Simulation summary

pyrochlore Lu₂V₂O₇ [Fd3̄m, #227] / r²SCANh / mean atomic volume 11.0 A^3/atom
ScAl₇N₈ (scandium aluminum nitride) [Cm, #8] / DFT-HSE06 / mean atomic volume 10.8 A^3/atom
Mn-Fe-Ga compound MnFe₆Ga₆ [R3̄m, #166] / DFT-r2SCAN / mean atomic volume 13.7 A^3/atom
Zr₂NbGe₂ (zirconium niobium germanide) [P4/mbm, #127] / r²SCAN+rVV10 / mean atomic volume 18.4 A^3/atom
Ba2YGaTe5 [Cmc21] / DFT-r2SCAN / mean atomic volume 36.3 A^3/atom [lab value: volume = 34.73 Å³/atom (153 K, diffraction)]
Sr₃Ga₂O₆ (strontium gallium oxide) [R3̄, #148] / PBE0 / mean atomic volume 16.2 A^3/atom
In₈TcAs₇S₃₂ [I4̄, #82] / DFT-r2SCAN / mean atomic volume 26.5 A^3/atom
half-Heusler MgCuSb / r²SCAN+rVV10 / mean atomic volume 19.5 A^3/atom [lab value: volume = 19.55 Å³/atom (diffraction)]